DFT results

cubic Ti (Fm-3m)
functional: DFT (PBE)
density: 4.585 g/cm³
mean distance to the nearest neighbour: 2.905 Å
lattice constant a: 4.109 Å
mean distance from the Ti site to its 12 nearest neighbours: 2.905 Å
experiment: Ti (fcc, Fm-3m): a = 4.02 Å (film, nanostructure, nanocrystalline, initial growth stage, ion-beam sputtered); Ti (phase not stated): density 4510 kg/m³ (100 K)

BaCa2PAs (P4mm)
functional: DFT (PBEsol)
shear modulus (Hill average): 8.96 GPa
Young's modulus (Hill average): 24.42 GPa
elastic constant C11: 55.21 GPa
elastic constant C12: 11.14 GPa
elastic constant C13: 23.17 GPa

monoclinic Sn5O6 (P21/c), uniaxial [001] strain of +2%, laterally clamped
functional: PBE+D3(BJ)
calculated smallest direct gap: 1.675 eV

L10 PdNi
functional: EAM (force field)
volume: 13 Å³ per atom

rhombohedral ordered CdS0.5Se0.5 (R3m)
functional: Stillinger-Weber (force field)
volume: 26 Å³ per atom

orthorhombic Ga3AlN2P2 (Cmm2), (001)-plane biaxial strain: +3.6%
functional: DFT (PBEsol)
volume: 16 Å³ per atom

alpha-quartz SiO2, (0001)-plane biaxial strain: -2%
functional: PET-OMAD-S+D3(BJ) (machine-learned potential)
remark: without LO-TO splitting
top optical phonon: 1116 cm⁻¹
experiment: unstrained SiO2 (P3221): highest zone-centre phonon 1157 cm⁻¹ (1.5 K, infrared reflectivity fit)

As, two-dimensional (2D) nanosheet
functional: DFT-LDA
work function: 4.2 eV

hexagonal RhCo (P-6m2), (0001)-plane biaxial strain: +1%
functional: DFT-LDA
net moment: 1.2 μB per atom

RbMnCrF6 (Imma)
functional: PBE+U
volume: 17 Å³ per atom

monoclinic TaNbO5 (Pm), uniaxial [100] strain of +2%, laterally clamped
functional: HSE06@PBE
calculated smallest direct gap: 4.456 eV

tetragonal LaAlGe (I41md)
functional: SevenNet-l3i5 (machine-learned potential)
energy of formation: -0.7 eV per atom

fluorite-type AuIn2
functional: DFT (PBEsol)
density of states within about 0.2 eV of the Fermi level: 0.349 states/eV per atom
mean Fermi velocity: 11.35 10⁵ m/s
shear modulus (Hill average): 22.00 GPa
Young's modulus (Hill average): 59.72 GPa
elastic constant C11: 94.27 GPa
elastic constant C12: 57.23 GPa

tetragonal Ba2ZrTiO6 (P4/mmm)
functional: DFT (PBE)
lattice constant a: 5.823 Å
lattice constant c: 4.154 Å
density: 6.009 g/cm³
mean distance to the nearest neighbour: 2.203 Å
shortest distance from Ti to its first shell of neighbours: 1.995 Å
longest distance from Ti to its first shell of neighbours: 2.077 Å

CaCl2, two-dimensional (2D) nanosheet
functional: revPBE
calculated smallest direct gap: 6.166 eV

monoclinic In4O4SeTe (C2/m)
functional: MACE-MPA-0 (machine-learned potential)
shear modulus (Hill average): 25.76 GPa
Young's modulus (Hill average): 69.04 GPa
Poisson's ratio (Hill average): 0.340
longitudinal speed of sound in a polycrystal: 4.137 km/s
transverse speed of sound in a polycrystal: 2.038 km/s
elastic Debye temperature: 252.9 K

tetragonal Pb2HfTaO6 (P4/mmm)
functional: MACE-MPA-0 (machine-learned potential)
bulk modulus: 168 GPa

normal spinel Mg2SnO4
functional: DFT (PBEsol)
energy of formation: -2.3 eV per atom

purple plague (AuAl2) (Fm-3m), +0.5% uniaxial strain along [111]
functional: DFT (PBEsol)
lowest optical phonon at the zone centre (negative if imaginary): 226.3 cm⁻¹

tetragonal Pb2SnTiO6 (P4mm)
functional: HSE06 hybrid DFT
calculated band gap: 3.5 eV

monoclinic Pd2IrPtGe4 (Pm)
functional: optB88-vdW
density of states within about 0.2 eV of the Fermi level: 0.324 states/eV per atom

hexagonal Na4SrCS (P-6m2)
functional: LAK
density of states within about 0.2 eV of the Fermi level: 0.129 states/eV per atom

orthorhombic TaSi (Cmmm)
functional: DFT-LDA
volume: 15 Å³ per atom

rhombohedral SbNiO3 (R-3c)
functional: MACE-MPA-0 (machine-learned potential)
remark: doubtful: it relaxed to a cell whose proportions differ from the given one's by over 8%
lowest optical phonon at the zone centre (negative if imaginary): -153.7 cm⁻¹